Computed values

Crystal  Symmetry  System  experiment  Method  Remark  Result
VTaSi2As2  P4mm  -  -  DFT-PBEsol  -  basal-plane resistivity scaling figure of merit (ρ0λ) 44.96 10⁻¹⁶ Ω m²; ρ0 × λ (∥ c) 38.15 10⁻¹⁶ Ω m²; ν (Hill average) 0.226; vL (polycrystal) 6.228 km s⁻¹; polycrystalline shear wave velocity 3.704 km s⁻¹; Debye temperature derived from elastic moduli 496.1 K
ordered Sr1.5Ca0.5Ga  P4/mmm  -  -  hybrid DFT (HSE06)  -  electronic density of states near the Fermi level (within about 0.2 eV) 0.547 states/eV per atom; polycrystalline shear modulus in the Voigt-Reuss-Hill approximation 16.06 GPa; polycrystalline Young's modulus (Hill) 38.40 GPa; elastic constant C11 40.06 GPa; elastic constant C12 14.05 GPa; elastic constant C13 14.14 GPa
InAl2GaAsBi3  Pm  -  -  DFT-PBEsol  -  softest optical mode frequency at q = 0 (negative if unstable) 15.19 1/cm
HfSeTe  F-43m  -  -  PET-OMAD-S (machine-learned potential)  without LO-TO splitting  highest phonon wavenumber at q = 0 (without LO–TO splitting) 197 1/cm
PtKRbC2  P3m1  -  -  DFT (LDA)  without LO-TO splitting  highest phonon wavenumber at q = 0 (without LO–TO splitting) 1828 1/cm
Cd2Pd3  I4/mmm  -  -  PET-OMat-S (machine-learned potential)  -  heat of formation -0.34 eV atom⁻¹
Al4FeTi3  P4/mmm  -  -  DFT (r2SCAN)  without LO-TO splitting  highest phonon wavenumber at q = 0 (without LO–TO splitting) 372 1/cm
Sn2VNb5  P-4m2  -  -  r2SCAN+SOC  -  electronic density of states near the Fermi level (within about 0.2 eV) 1.438 states/eV per atom
AlHBr  Immm  -  -  DFT-PBEsol  -  heat of formation -0.14 eV atom⁻¹
Ta2S5  Cmmm  -  -  r2SCAN+D3(BJ)-ATM  -  volume 24.3 Å^3/atom
Al2GaAs3  I-4m2  under biaxial strain of -1.2% in the (110) plane  -  DFT (LDA)  -  E(ε) − E(0) 2.407 meV atom⁻¹; half-trace of the in-plane stress tensor (compression negative) -1.433 GPa
ordered AlAs0.4Sb0.6  Imm2  -  -  hybrid DFT (HSE06)  -  computed direct band gap 1.576 eV
cubic sodium sulphide  -  -  formation enthalpy = -389.1 kJ/mol (298 K)  PET-MAD-S 1.6+D3(BJ) (machine-learned potential)  -  heat of formation -1.36 eV atom⁻¹
InBiSb2Se6  Cm  -  -  v2-sregTM  -  me* 0.24 mₑ
GaAlB2Sb4  Pmm2  -  -  SevenNet-l3i5 (machine-learned potential)  -  polycrystalline shear modulus in the Voigt-Reuss-Hill approximation 22.39 GPa; polycrystalline Young's modulus (Hill) 59.32 GPa; frequency of the highest optical mode at Γ in the computed cell 429.3 1/cm; energy relative to the composition-weighted average of GaAl3Sb4 and GaB3Sb4 in their Pmm2 forms 74.67 meV atom⁻¹; ν (Hill average) 0.325; empirically estimated Vickers hardness 3.381 GPa
AlAu4  I4/m  -  AlAu4 (P213): volume = 16.59 Å³/atom (diffraction)  DFT (r2SCAN)  -  volume 16.9 Å^3/atom
ordered Ge0.75Si0.25O2  Cmmm  -  -  DFT-PBEsol  without LO-TO splitting  highest phonon wavenumber at q = 0 (without LO–TO splitting) 845 1/cm
CuSr2LiAs2  P-6m2  -  -  PET-MAD-S 1.6 (machine-learned potential)  -  polycrystalline shear modulus in the Voigt-Reuss-Hill approximation 40.08 GPa; polycrystalline Young's modulus (Hill) 95.01 GPa; elastic constant C11 117.2 GPa; elastic constant C12 22.26 GPa; elastic constant C13 24.47 GPa; elastic constant C33 81.36 GPa
CdFr2Te2  Ibam  -  -  DFT (r2SCAN)  -  volume 48.3 Å^3/atom
BiSrK  P4/nmm  -  -  SG4  -  volume 45.1 Å^3/atom
ZnCa2C3N6  C2/m  external pressure of 16 GPa  -  N12  without LO-TO splitting  highest phonon wavenumber at q = 0 (without LO–TO splitting) 2265 1/cm
PdNaCsH2  I4mm  -  -  hybrid DFT (HSE06)  -  computed direct band gap 1.619 eV
ordered Ga0.25Al0.75P0.25As0.75  Amm2  under biaxial strain of +3% in the (001) plane  -  PET-OMat-S (machine-learned potential)  -  E(ε) − E(0) 13.44 meV atom⁻¹; half-trace of the in-plane stress tensor (compression negative) 3.043 GPa
RuMoTaW  P4mm  -  -  SevenNet-l3i5 (machine-learned potential)  without LO-TO splitting  highest phonon wavenumber at q = 0 (without LO–TO splitting) 190 1/cm